When silver gallium oxide (Pna21) is calculated with TM, the computed VBM–CBM gap is 0.3 eV. Experiment gives it a band gap of 2.2 eV (powder).
We ran BLYP on Ni5Cu2Al7 (Cmmm) and found that its density of states N(E) averaged over approximately EF ± 0.4 eV is 0.307 states/eV per atom.